Simulation summary

crystal  space group  system  observed  functional  remark  result
LuCu2GaS4  I-4  -  -  DD-RSH-CAM  -  calculated VBM–CBM gap 3.29 eV
rhombohedral B2BaO6Y  R-3, No. 148  -  -  HISS  -  V/N 14.3 A^3/atom
tetragonal Mg-Y compound Mg2Y  I4/mmm, No. 139  -  Mg2Y (P63/mmc): formation enthalpy -42.61 kJ/mol, or -0.1472 eV/atom (calorimetry)  DFT (PBEsol)  -  formation enthalpy -0.06 eV atom⁻¹
monoclinic ordered Si0.5Ge0.25Sn0.25  Cm, No. 8  -  -  DFT (PBEsol)  -  electrical resistivity at 300 K 13.3 micro-ohm cm
tetragonal K2MgS4Si  I-42m, No. 121  -  -  hybrid DFT (HSE06)  -  lowest optical phonon frequency at Γ (imaginary shown as negative) 74.03 cm⁻¹
tetragonal Co-Pt-Ni-Al compound Co2PtNiAl2  P4mm, No. 99  -  -  hybrid DFT (HSE06)  doubtful: the cell isn't fully relaxed  DOS near E_F (about ±0.2 eV) 0.242 states/eV per atom; spin polarisation in the vicinity of the Fermi level -1.83 %; largest atomic spin magnetic moment 1.902 μ_B
trigonal GaAl5N6 (gallium aluminum nitride)  P31m, No. 157  -  -  DFT (PBEsol)  -  elastic stiffness constant C13 103.7 GPa; elastic stiffness constant C33 368.7 GPa; elastic stiffness constant C44 106.4 GPa; ν_VRH 0.255; Vickers hardness H_V from an empirical formula 17.74 GPa; polycrystalline longitudinal sound velocity 9.735 km s⁻¹
orthorhombic Sr2GeO4 (strontium orthogermanate)  Ama2, No. 40  -  -  DFT-LDA  doubtful: it includes the strain energy of another functional's geometry  formation enthalpy -2.79 eV atom⁻¹
cubic K2NaRhF6 (potassium sodium rhodium fluoride)  Fm-3m, No. 225  -  -  LDA (VWN)  -  calculated direct band gap 1.873 eV
tetragonal C2SiTi  P-4m2, No. 115  P = 4.5 GPa  -  DFT (r2SCAN)  -  cell length a 3.166 Å; c-axis length 4.587 Å; ρ 3.611 g/cm3; nearest-neighbor distance averaged over all atoms 1.927 Å; shortest C–X distance (X in the first shell) 1.898 Å; longest C bond length in the first coordination shell 2.015 Å
trigonal PbAg2Se2 (lead silver selenide)  P-3m1, No. 164  -  -  hybrid DFT (HSE06)  -  calculated VBM–CBM gap 0.92 eV
tetragonal CdHg2Zn2Se5 (cadmium mercury zinc selenide)  I-4m2, No. 119  (001) in-plane biaxial strain of -2%  -  DFT (r2SCAN)  -  calculated direct band gap 0.411 eV
rhombohedral Al2As4In3P  R3m, No. 160  -  -  PET-MAD-S 1.6 (machine-learned potential)  -  lowest optical phonon frequency at Γ (imaginary shown as negative) 35.24 cm⁻¹; orientation-averaged phonon thermal conductivity at 300 K 20.32 W/(m K); κ_ph(300 K) perpendicular to the c axis 24.27 W/(m K); lattice thermal conductivity parallel to c (300 K) 12.43 W/(m K); average κ_L at 300 K (isotopically pure) 20.35 W/(m K)
tetragonal CdPbSb2 (cadmium lead antimonide)  I-42d, No. 122  -  -  PET-OMAD-S (machine-learned potential)  -  formation enthalpy 0.12 eV atom⁻¹
HfZr5Al3N3  Cm  -  -  GAM  -  V/N 16.1 A^3/atom
La3Zr2N4  P-3m1  -  -  OFR2  -  formation enthalpy -1.58 eV atom⁻¹